Computed values

Task: estimate the r²SCAN result for cubic LiPd$_2$Cd (Fm-3m, #225) (remark: without LO-TO splitting).
Answer: highest phonon wavenumber at q = 0 (without LO–TO splitting) 329 cm^-1

Task: estimate the GGA-PBEsol result for tetragonal PtS ((100) biaxial strain, ε = +1.5%).
Answer: unit-cell parameter c 6.159 Å, mass per unit volume 10.14 g/cm^3, mean NN distance 2.318 Å, distance from platinum to the closest atom in its first coordination shell 2.315 Å, maximum first-shell Pt–neighbour separation r$_{max}$ 2.329 Å and lattice strain Δd/d$_0$ of the (100) planes -1.436 %
As measured, unstrained PtS (B17 cooperite, P42/mmc) has c = 6.1 Å. As measured, unstrained PtS (P42/mmc) has a density of 10.25 g/cm³.

Task: estimate the DFT-LDA result for rhombohedral InGa$_2$Al$_2$Sb$_5$ (R3m, #160) ((0001) biaxial strain, ε = +1%).
Answer: calculated band-gap energy 0.00 eV

Task: estimate the PET-MAD-S 1.6 (machine-learned potential) result for trigonal MgGeN$_2$ (P3m1, #156) ((0001) biaxial strain, ε = -0.5%).
Answer: energy difference ΔE with respect to the unstrained lattice 0.629 meV/atom and average of the two in-plane principal stresses (tension taken as positive) -1.702 GPa

Task: estimate the AM05 result for cubic Au$_3$Cd (Pm-3m, #221).
Answer: near-Fermi-level density of states (DOS, window half-width ≈ 0.2 eV) 0.309 states/eV per atom

Q: What does GGA-PBEsol give for orthorhombic Ga$_4$AlAs$_5$ (Imm2, #44) (uniaxial strain ∥ [100]: -2.25%, transverse dimensions constant)?
A: The m$_e$* is 0.05 m_0.

Task: estimate the GGA-PBE result for monoclinic HfMoS$_4$ (Pm, #6).
Answer: calculated band-gap energy 0.00 eV

Task: estimate the GGA-PBEsol result for tetragonal Ba$_2$Zn$_3$As$_2$O$_2$ (I4/mmm, #139) ((100) biaxial strain, ε = -3%).
Answer: average of the two in-plane principal stresses (tension taken as positive) -3.869 GPa

Q: What does GGA-PBE give for rhombohedral NaH$_6$SeO$_6$F (R3, #146)?
A: The average volume per atom is 9.2 Å3/atom.

Task: estimate the GGA-PBE result for TaVC2 (P3m1) (on the lattice of TaSiC2).
Answer: near-Fermi-level density of states (DOS, window half-width ≈ 0.2 eV) 0.826 states/eV per atom and mean Fermi velocity ⟨v$_F$⟩ 3.044 10⁵ m/s

Q: What does DFT-LDA give for NaNO2 (Imm2) (+1.6% uniaxial strain along [010])?
A: The calculated band-gap energy is 2.21 eV.
In experiments on unstrained NaNO2 (Imm2), the optical gap is 3.14 eV (293 K).

Task: estimate the GGA-PBEsol result for 4H-SiC ((0001) biaxial strain, ε = -1.6%).
Answer: average volume per atom 10.1 Å3/atom
In the lab, unstrained SiC (27-layer polytype, R3m) shows a volume of 10.34 Å³/atom (diffraction).